Benchmark for zinc-blende CuCl

Pressure slope of the gap
- calculated, DFT (r2SCAN): 37.6 meV/GPa
- measured: 18 meV/GPa

Bulk modulus
- calculated, DFT-PBEsol: 62.64 GPa
- calculated, DFT (r2SCAN): 57 GPa
- calculated, rSCAN: 58.2 GPa
- calculated, PBE0: 46.7 GPa
- calculated, optB88-vdW: 52.2 GPa
- calculated, PBE+D3: 57.1 GPa
- calculated, revTPSS: 53.9 GPa
- calculated, revPBE+D3: 56.8 GPa
- calculated, hybrid DFT (HSE06): 46.1 GPa
- calculated, DFT-PBE: 49.07 GPa
- calculated, PET-OMAD-S+D3(BJ) (machine-learned potential): 69.9 GPa
- calculated, RPBE: 37.6 GPa
- calculated, r²SCAN+rVV10: 61 GPa
- calculated, rVV10: 52.7 GPa
- measured: 39.8 GPa (from measured elastic constants)
- measured: 40 GPa (zincblende)

Band gap
- calculated, PBE0: 3.07 eV
- calculated, DFT (LDA): 0.53 eV
- calculated, GW (G0W0@PBEsol): 1.40 eV
- calculated, r²SCAN+D3: 1.01 eV
- calculated, B3LYP, on the r²SCAN structure: 2.71 eV
- calculated, DFT (r2SCAN): 0.97 eV
- calculated, vdW-DF-cx: 0.61 eV
- calculated, hybrid DFT (HSE06): 2.40 eV
- calculated, HLE17, on the r²SCAN structure: 2.20 eV
- calculated, MS2: 0.65 eV
- calculated, DD-r²SCANH with spin-orbit coupling, on the r²SCAN structure: 3.05 eV
- calculated, rev-vdW-DF2: 0.31 eV
- calculated, DFT-PBE: 0.51 eV
- calculated, GW (G0W0@PBE): 1.28 eV
- measured: 3.4 eV (direct)
- measured: 3.4 eV (direct)
- measured: 3.4 eV
- measured: 3.3 eV (at the zone centre)